Calculations on orthorhombic ordered Sn₀.₅Si₀.₂₅Ge₀.₂₅Te₂ (space group Pmmm, no. 47) with HSEsol yield a theoretical energy band gap of 0.00 eV. Calculations on monoclinic TaNbO₅ (space group Cm, no. 8) with PBEsol0 yield a theoretical energy band gap of 4.36 eV. With PBE0@PBE, we obtain for RbH2PO3Te (space group Cm) (on the lattice of KH2PO3Te) a theoretical energy band gap of 4.92 eV. With LDA, we obtain for CrN (space group P-6m2) a theoretical energy band gap of 0.00 eV. With r2SCAN+D3(BJ), we obtain for Na6CdBr8 (space group Fm-3m) a theoretical energy band gap of 3.98 eV. With HSE06@PBE, we obtain for trigonal BiSbTe₃ (space group P3m1, no. 156) (at 1 GPa) a theoretical energy band gap of 0.42 eV. With r2SCAN+rVV10, we obtain for monoclinic Hf₂Ti₅N₇ (space group C2/m, no. 12) (C2/m order with 52% unlike pairs) a theoretical energy band gap of 0.00 eV. Calculations on B11 ZrAg (-1.5% biaxial strain in the (100) plane, other dimensions held) with r2SCAN yield a theoretical energy band gap of 0.00 eV. Experiment gives CaSnO3 (R-3) a band gap of 4.4 eV (powder, optical absorption). Calculations on CaSnO3 (space group R-3) with rev-vdW-DF2 yield a theoretical energy band gap of 2.84 eV. Measurements on HfO2 (monoclinic, P21/c) find a band gap of 5.7 eV. With HSE06, we obtain for anatase HfO₂ a theoretical energy band gap of 6.05 eV. Calculations on tetragonal Cd₂ZnTe₃ (space group I-4m2, no. 119) with BLYP yield a theoretical energy band gap of 0.37 eV. With PBEsol, we obtain for Hf2NbN3 (space group Immm) (on the lattice of Ti2NbN3) a theoretical energy band gap of 0.00 eV. With GW (G0W0@PBE), we obtain for BaHfS3 (space group Pm-3m) a theoretical energy band gap of 1.32 eV. Calculations on rhombohedral ordered In₀.₆Ga₀.₄P₀.₄As₀.₆ (space group R3m, no. 160) (+1% biaxial strain in the (0001) plane) with HSE06 yield a theoretical energy band gap of 0.62 eV. In experiments on unstrained BN (cubic, F-43m), the band gap is 6.0 eV. With r2SCAN, we obtain for cubic BN (space group F-43m, no. 216) (+2% biaxial strain in the (001) plane, other dimensions held) a theoretical energy band gap of 4.58 eV. Calculations on tetragonal ordered MgS₀.₅Se₀.₅ (space group P-4m2, no. 115) (-0.8% uniaxial strain along [001]) with LDA yield a theoretical energy band gap of 2.80 eV.